Simulation summary

Q: What does r2SCAN give for delta-Al₃Ni₂ (-2% uniaxial strain along [11-20])?
A: The mean transverse strain is 0.477 %.

Task: estimate the AM05 result for GaAlNAs (P222₁) (+2% biaxial strain in the (010) plane) (remark: doubtful: the average over energy may be far from the value at the Fermi level itself, and can even change the other way).
Answer: density of states within about 0.2 eV of the Fermi level 0.167 states/eV per atom

Q: What does r2SCAN give for KBrF₂ (P6₃/mmc)?
A: The static dielectric constant is 5.2.

Q: What does r2SCAN give for RbKCd2As2 (P4mm)?
A: The electron effective mass is 0.10 m_e.

Q: What does PET-MAD-S 1.6 (machine-learned potential) give for K₂Cu₂SeS (C2/m)?
A: The formation energy is -0.85 eV/atom.

Q: What does r2SCAN give for Ag₂HgGeSe₃Te (Cm) (at 1 GPa)?
A: The lattice constant a is 8.575 Å, the lattice constant b is 8.360 Å, the lattice constant c is 7.351 Å, the density is 6.518 g/cm³, the mean distance to the nearest neighbour is 2.502 Å and the shortest distance from Ag to its first shell of neighbours is 2.590 Å.

Task: estimate the r²SCAN+D3(BJ) result for HfSnS₄ (P3m1) (+1.5% biaxial strain in the (0001) plane, other dimensions held).
Answer: mean distance to the nearest neighbour 2.565 Å, shortest distance from S to its first shell of neighbours 2.551 Å and longest distance from S to its first shell of neighbours 2.579 Å

Task: estimate the r2SCAN result for B₃N₂P (I4̄m2) (-1.5% biaxial strain in the (110) plane).
Answer: lowest optical phonon at the zone centre (negative if imaginary) 368.7 cm⁻¹

Task: estimate the r2SCAN result for CaHgBr₂ (R3̄m).
Answer: mean electronic relative permittivity 2.871, long-wavelength refractive index (mean over directions) 1.694 and birefringence (extraordinary less ordinary index) -0.109

Task: estimate the HSE03 result for HfAu₄Zn (P1̄).
Answer: density of states within about 0.4 eV of the Fermi level 0.273 states/eV per atom

Task: estimate the PBEsol result for RbK3Na2Sb2 (P3m1).
Answer: elastic constant C13 6.80 GPa, elastic constant C33 25.45 GPa, elastic constant C44 7.88 GPa, Poisson's ratio (Hill average) 0.234, longitudinal speed of sound in a polycrystal 3.179 km/s and transverse speed of sound in a polycrystal 1.872 km/s

Measurements on GaN (P63mc) find a volume of 11.52 Å³/atom (diffraction).
Q: What does LDA give for GaN (P42/mnm)?
A: The volume is 12.1 Å³/atom.

Task: estimate the HSE06 result for CsAlSe₃ (Cc) (+0.8% biaxial strain in the (001) plane).
Answer: lowest optical phonon at the zone centre (negative if imaginary) 20.54 cm⁻¹

As measured, Al0.6Ga0.4N (alloy, wurtzite, P63mc) has a band gap of 4.72 eV (film, 295 K, optical transmission).
Task: estimate the PBE0 result for Ga₂Al₃N₅ (I4/mmm) (at 4 GPa).
Answer: calculated smallest direct gap 5.181 eV

Q: What does LDA give for Co2VSi3 (P-4m2)?
A: The calculated band gap is 0.00 eV.

Task: estimate the SevenNet-0 (machine-learned potential) result for Hf2GaAs3 (P-4m2).
Answer: shear modulus (Hill average) 28.98 GPa, Young's modulus (Hill average) 79.81 GPa, elastic constant C11 170.4 GPa, elastic constant C12 107.4 GPa, elastic constant C13 73.24 GPa and elastic constant C33 140.9 GPa

Q: What does PBEsol give for In4PSb3 (R3m) (remark: without LO-TO splitting)?
A: The highest zone-center phonon is 291 cm-1.

Task: estimate the LDA result for Al₂Ge₂O₇ (C2/m).
Answer: formation energy -2.51 eV/atom

Q: What does MACE-MPA-0 (machine-learned potential) give for Zr3CuAu2Ga3Sn3 (P-1)?
A: The volume is 19.2 Å³/atom.

Task: estimate the MACE-MPA-0 (machine-learned potential) result for β-cristobalite SiO₂ (I4̄2d).
Answer: lowest optical phonon at the zone centre (negative if imaginary) 119.8 cm⁻¹

Task: estimate the r2SCAN result for Na₂Li₂CaP₂ (R3̄m) (-2.4% uniaxial strain along [1-100]) (remark: without LO-TO splitting).
Answer: highest zone-center phonon 439 cm-1

Task: estimate the LDA result for Hf₆TeSe₃ (Amm2).
Answer: calculated band gap 0.00 eV

Q: What does PBEsol give for WTaRh₆ (P6̄m2) (remark: without LO-TO splitting)?
A: The highest zone-center phonon is 257 cm-1.

Task: estimate the r2SCAN result for TlSe-type InGaTe₂ (-2% biaxial strain in the (110) plane) (remark: doubtful: differences from other cells or methods may come from unequal k-meshes, smearings or other settings).
Answer: lowest optical phonon at the zone centre (negative if imaginary) -35.51 cm⁻¹

Q: What does PBEsol on HSE06 bands + spin-orbit coupling give for ScAl₃N₄ (Amm2) (-1.6% uniaxial strain along [010])?
A: The electron mobility at 300 K (mean over directions) is 401.3 cm²/(V s), the electron mobility at 300 K (along the stress) is 451.3 cm²/(V s) and the electron mobility at 300 K (across the stress, on average) is 376.4 cm²/(V s).

Task: estimate the r²SCAN+D3(BJ) result for In₃GaSe₂S₂ (Cm) (at 3 GPa).
Answer: lattice constant a 11.41 Å, lattice constant b 3.895 Å, lattice constant c 8.573 Å, density 5.939 g/cm³, mean distance to the nearest neighbour 2.510 Å and shortest distance from Se to its first shell of neighbours 2.455 Å

Measurements on BaS (NaCl type, Fm-3m) find a smallest direct gap of 3.94 eV (single crystal, 2 K, direct gap at X point).
Task: estimate the mBJ result for BaS (P6₃/mmc).
Answer: calculated smallest direct gap 3.484 eV

Q: What does r²SCAN+SOC give for ZrPdIn (P63/mmc)?
A: The density of states within about 0.2 eV of the Fermi level is 0.494 states/eV per atom.

Q: What does HSE06 give for ZrVSe2Te2 (P3m1)?
A: The density of states within about 0.2 eV of the Fermi level is 0.272 states/eV per atom, the spin polarisation near the Fermi level is 45.93 % and the largest spin moment on one atom is 1.803 μB.

Q: What does HSE06 give for LaNiCuSi (P6̄m2) (on the lattice of SrNiCuSi)?
A: The calculated band gap is 0.00 eV.

Q: What does PET-OMat-S (machine-learned potential) give for MoNiAl (Imma)?
A: The shear modulus (Hill average) is 130.3 GPa, the Young's modulus (Hill average) is 322.4 GPa, the Poisson's ratio (Hill average) is 0.237, the longitudinal speed of sound in a polycrystal is 7.034 km/s, the transverse speed of sound in a polycrystal is 4.132 km/s and the elastic Debye temperature is 577.5 K.

Q: What does SevenNet-0 (machine-learned potential) give for Fe₄Ga₄SiGe (C2/m) (remark: not the ground state)?
A: The shear modulus (Hill average) is 26.21 GPa, the Young's modulus (Hill average) is 72.13 GPa, the highest zone-centre vibration of the computed cell is 334.6 cm⁻¹, the energy of mixing from Fe2Ga2Ge and Fe2Ga2Si in the P-3m1 structure is -4.906 meV/atom, the Poisson's ratio (Hill average) is 0.376 and the longitudinal speed of sound in a polycrystal is 4.273 km/s.